First-principles data

Formula  Space group  System  Functional  Remark  Result  measured
3C-carborundum  -  +0.75% equibiaxial strain in (110)  DFT-PBE  -  static k value 10.4  unstrained SiC (3C, F-43m): static permittivity = 9.7 (300 K)
AlGa2P3  I-4m2  -  mBJ  doubtful  electron effective mass m* 0.42 m_0  -
Hf2TiMoC4  C2/m  -1% uniaxial deformation along [010]  DFT-PBEsol  -  mean atomic volume 11.0 Å³ per atom  -
L12 Pd3Au  Pm-3m  +1% equibiaxial strain in (110)  DFT-PBE  -  theoretical band gap 0.00 eV  -
rutile HfO2  P42/mnm  started as Imma  DFT-PBE  -  energy per atom referenced to the Pa-3 structure -104.3 meV/atom  -
Nd3NiAu5  R-3  -  DFT-PBE  -  unit-cell parameter a 8.669 Å; unit-cell parameter c 18.58 Å  -
ordered Ge0.125Si0.875  Amm2  -0.5% equibiaxial strain in (100)  DFT-PBEsol  -  unit-cell parameter a 3.882 Å; b lattice parameter 7.697 Å; unit-cell parameter c 10.87 Å; ρ 2.753 g cm⁻³; average nearest-neighbor distance 2.352 Å; shortest Si–neighbor distance in the first coordination shell 2.341 Å  -
ordered Zr0.25Ti0.75O2  C2/m  +1% equibiaxial strain in (001)  DFT (LDA)  -  elastic strain energy 2.057 meV/atom; ⟨σ∥⟩ (tension positive) 3.194 GPa  -
NaKNiF4  I4mm  -1.2% equibiaxial strain in (001)  DFT-PBEsol  -  theoretical band gap 0.36 eV  -
hexagonal-diamond germanium  P63/mmc  +1.2% equibiaxial strain in (0001)  PET-MAD-S 1.6 (machine-learned potential)  -  elastic strain energy 2.897 meV/atom; ⟨σ∥⟩ (tension positive) 1.639 GPa  -
TaW5CN5  P3m1  -  r2SCAN+rVV10  doubtful: it includes the strain energy of another functional's geometry  heat of formation -0.08 eV/atom  -
B1 indium(III) nitride  -  -  DFT-PBE  -  mean atomic volume 13.0 Å³ per atom  InN (P63mc): volume = 15.39 Å³/atom (diffraction)
WMoS2Se2  P3m1  +4.5% equibiaxial strain in (0001)  PBE0@PBE  -  theoretical lowest direct band-gap energy E_dir 2.305 eV  WMoS2Se2 (alloy, P63/mmc): optical gap = 1.74 eV (nanostructure, UV-Vis absorbance)
Sc3BN4  Pm  at a pressure of 3 GPa  RPBE  -  electron effective mass m* 0.87 m_0  -
MoSSe  -  ultrathin sheet, +2% in-plane biaxial strain  DFT-PBEsol  doubtful  valence band maximum below the vacuum level 5.45 eV  -
dihafnium nitride (Hf2N)  P42/mnm  -  PET-MAD-S 1.6 (machine-learned potential)  -  heat of formation -1.37 eV/atom  -
Hf2ZrGeO8  Pmm2  -  DFT-PBE  doubtful: it includes the strain energy of another functional's geometry  heat of formation -2.92 eV/atom  -
B4N3Sb  Amm2  -  r2SCAN+rVV10  -  heat of formation -0.03 eV/atom  -
hexagonal gallium(III) phosphide  -  -  DFT-HSE06  -  theoretical band gap 2.10 eV  GaP (P63mc): band gap = 2.19 eV (nanostructure, film, 10 K, photoluminescence excitation)
magnesium metasilicate (MgSiO3)  R32  -  PBE+D3(BJ)  -  electron effective mass m* 0.38 m_0  -
gallium(III) nitride (GaN)  -  -  DFT-PBE  -  heat of formation -0.47 eV/atom  formation enthalpy = -37.7 kcal/mol (standard heat of formation extracted from N2 equilibrium pressure curve, equilibrium N2 pressure)
Ti2WVSi4  Pmmm  -  PET-OMAD-S (machine-learned potential)  -  mean atomic volume 13.9 Å³ per atom  -
BeLa2Sb2Se  P-6m2  -  DFT-HSE06  -  theoretical lowest direct band-gap energy E_dir 1.316 eV  -
SrAl2SnO6  I-42m  at a pressure of 2 GPa  DFT-r2SCAN  -  theoretical lowest direct band-gap energy E_dir 1.467 eV  -
VSn2PtS8  -  ultrathin sheet, +1.6% in-plane biaxial strain  DFT (LDA)  -  average nearest-neighbor distance 2.379 Å; vertical distance between the top and bottom atoms 2.887 Å; shortest Pt–neighbor distance in the first coordination shell 2.354 Å; distance from platinum to the furthest atom in its first coordination sphere 2.376 Å  -
lithium orthotellurate (Li6TeO6)  R-3  -  DFT-PBE  -  electron effective mass m* 0.75 m_0  -
TaMoSe2Te2  P-6m2  -1.2% uniaxial deformation along [1-100]  rev-vdW-DF2  -  electronic DOS in a window of about ±0.2 eV centered on the Fermi energy 0.582 states/eV per atom; elastic strain energy 1.219 meV/atom; applied uniaxial stress (σ > 0 for tension) -1.362 GPa  -
Cd2Hg6S5Se3  P3m1  -  PET-OMat-S (machine-learned potential)  -  G_VRH 16.00 GPa; Hill Young's modulus EH 43.07 GPa; c11 68.90 GPa; c12 38.42 GPa; c13 31.11 GPa; c33 79.26 GPa  -
IrRhCo2  R-3m  -  vdW-DF2  -  magnetization M 1.18 μB per atom  -
PtPd  P4/mmm  lattice fixed to that of PtAu  DFT-PBE  -  electronic DOS in a window of about ±0.2 eV centered on the Fermi energy 2.193 states/eV per atom; G_VRH 34.81 GPa; Hill Young's modulus EH 95.78 GPa; c11 215.4 GPa; c12 78.01 GPa; c13 105.2 GPa  -
BeZn2S2Se  P3m1  -  PBEsol+D3(BJ)  -  theoretical lowest direct band-gap energy E_dir 2.116 eV  -
Ge2Sb2Se2Te3  Cm  -  MACE-MPA-0 (machine-learned potential)  -  heat of formation -0.13 eV/atom  -